Calculated properties

Task: estimate the PBE+D3 result for Mg$_2$ZnCdO$_4$ (space group P$\bar{4}$m2) (+1% [110] uniaxial strain) (remark: doubtful).
Answer: hole effective mass (harmonic mean over directions) 0.735 mₑ

Task: estimate the r²SCAN+rVV10 result for Sb4SeTe5 (space group Cm).
Answer: hole effective mass (harmonic mean over directions) 0.167 mₑ

Task: estimate the PET-OMAD-S (machine-learned potential) result for GeSiN2O (space group Cc) (+3% biaxial strain in the (001) plane, other dimensions held).
Answer: E(ε) − E(0) 19.33 meV per atom and average in-plane stress (tensile positive) 8.053 GPa

Q: What does GFN1-xTB (tight binding) give for ordered Ge$_{0.1}$Si$_{0.9}$ (space group I$\bar{4}$) (biaxially strained by -1.6% in the (001) plane)?
A: The E(ε) − E(0) is 4.698 meV per atom and the average in-plane stress (tensile positive) is -2.179 GPa.

Task: estimate the revTPSS result for NaMgSb (space group P4/nmm).
Answer: enthalpy of formation -0.6 eV/atom

Task: estimate the PBEsol result for zirconium orthogermanate (space group I$\bar{4}$m2).
Answer: calculated lowest direct band-gap energy E$_{dir}$ 3.403 eV

Q: What does PET-OMat-S+D3(BJ) (machine-learned potential) give for In$_5$GaP$_6$ (space group P$\bar{4}$m2)?
A: The atomic volume is 25 A^3/atom.

Task: estimate the PBEsol result for Ge$_4$SSe$_2$Te (space group Pm) (+1.5% [001] uniaxial strain) (remark: doubtful).
Answer: hole effective mass (harmonic mean over directions) 0.496 mₑ

Task: estimate the PBE+D3(BJ) result for La-123 (LaBCO) (+1% [001] uniaxial strain).
Answer: calculated E$_g$ 0.0 eV

Task: estimate the LDA (VWN) result for Li$_4$Cd$_2$PbSn (space group R$\bar{3}$m).
Answer: density of states within about 0.2 eV of the Fermi energy 0.335 states/eV per atom

Task: estimate the LDA result for RbLiMgF$_4$ (space group P4/mmm) (remark: doubtful: it includes the strain energy of another functional's geometry).
Answer: enthalpy of formation -3.2 eV/atom

Task: estimate the PBE result for AgCuIn$_2$Se$_4$ (space group Ama2).
Answer: mass density 5.450 g/cm3, average distance from each atom to its closest neighbor 2.506 Å, a-axis lattice constant 8.482 Å, unit cell dimension b 8.467 Å and length of lattice vector c 12.17 Å

Task: estimate the PBE+U result for CrGaO$_3$ (space group R32).
Answer: largest local magnetic moment (spin contribution) 2.716 Bohr magnetons

Task: estimate the PW91 result for beta-quartz germanium(IV) oxide.
Answer: atomic volume 17 A^3/atom
Experimentally, GeO2 (P42/mnm) has a volume of 9.21 Å³/atom (diffraction).

Task: estimate the PBE result for Ti2NbPt (space group Fm-3m).
Answer: atomic volume 16 A^3/atom

Task: estimate the SevenNet-l3i5 (machine-learned potential) result for HfTaCN (space group P3m1).
Answer: enthalpy of formation -1.1 eV/atom

Q: What does PBE give for InGaZnO4 (space group R3m) (+2.4% biaxial strain in the (0001) plane)?
A: The ε$_{zz}$ (z normal to the (0001) plane) is -2.305 %.

Task: estimate the EAM (force field) result for Fe$_4$PtNi$_5$ (space group P2/m) (biaxially strained by -1.5% in the (100) plane).
Answer: atomic volume 11 A^3/atom

Task: estimate the optB88-vdW result for HfTi$_2$SiO$_8$ (space group P2/m) (remark: doubtful: it includes the strain energy of another functional's geometry).
Answer: enthalpy of formation -3.3 eV/atom

Q: What does GFN1-xTB (tight binding) give for ordered Sn$_{0.2}$Si$_{0.8}$C (space group R3m) (biaxially strained by -1% in the (0001) plane)?
A: The hole effective mass (harmonic mean over directions) is 1.151 mₑ, the E(ε) − E(0) is 3.662 meV per atom and the average in-plane stress (tensile positive) is -5.103 GPa.

Q: What does PBE+D3(BJ) give for Hg2In (space group I4/mmm)?
A: The density of states within about 0.2 eV of the Fermi energy is 0.359 states/eV per atom and the mean Fermi speed is 12.50 10⁵ m/s.

Task: estimate the SevenNet-l3i5 (machine-learned potential) result for Mg4SeTe3 (space group P3m1) (-0.5% biaxial strain in the (0001) plane).
Answer: E(ε) − E(0) 0.324 meV per atom and average in-plane stress (tensile positive) -0.322 GPa

Task: estimate the PBE result for Ga$_4$P$_2$AsSb (space group R3m) (using the In$_4$P$_2$AsSb cell parameters).
Answer: lowest zone-centre optic mode frequency (negative when imaginary) 43.73 cm⁻¹

Task: estimate the PBEsol result for AgCuAl (space group I4mm) (under an applied pressure of 16 GPa).
Answer: density of states within about 0.2 eV of the Fermi energy 0.209 states/eV per atom and mean Fermi speed 11.04 10⁵ m/s